{"compound": "Mg4Sn3", "space_group": "Immm", "system": "(110) surface, 7.9 Å film", "method": "LDA", "remark": "doubtful: it includes the strain energy of another functional's geometry", "γ_surf [J/m2]": 0.59}
{"compound": "Cs2BaI4 (010) surface", "space_group": "C2/m, no. 12", "system": "t_film = 10.1 Å", "method": "PET-MAD-S 1.6 (machine-learned potential)", "γ_surf [J/m2]": 0.22}
{"compound": "WPt3", "space_group": "Pmmn, no. 59", "method": "optB88-vdW", "calculated energy gap [eV]": 0.00}
{"compound": "Sr2MnPt3Si4", "space_group": "C222, no. 21", "method": "optB86b-vdW", "N(E) within ~0.4 eV of E_F [states/eV per atom]": 0.537, "spin polarisation near the Fermi level [%]": -5.50, "max. atomic spin moment m_s [Bohr magnetons]": 2.955}
{"compound": "Bi2Se2Te", "space_group": "R3m, no. 160", "system": "2D sheet, 1-layer slab", "method": "HSE06+D3", "calculated smallest direct gap [eV]": 1.760, "direction-averaged hole mass m_h (harmonic mean) [m₀]": 0.398, "observed": "bulk Bi2Se2Te (alloy, R-3m): band gap = 0.25 eV (ARPES at 10-80 K)"}
{"compound": "TaIr", "system": "(101) thin film, ~11 Å slab cut parallel to the {210} planes of the cubic parent structure", "method": "LDA", "calculated energy gap [eV]": 0.00}
{"compound": "TiCo4Al3", "space_group": "I4/mmm, no. 139", "system": "V_Ti^× defect, 32-atom cell, chemical potentials of the pure elements", "method": "MACE-MPA-0 (machine-learned potential)", "formation energy [eV]": 3.29}
{"compound": "Mg25Mn2Se27", "space_group": "Imm2", "system": "close pair", "method": "MACE-MPA-0 (machine-learned potential)", "defect pairing energy (negative when pairing is favourable) [eV]": 0.045}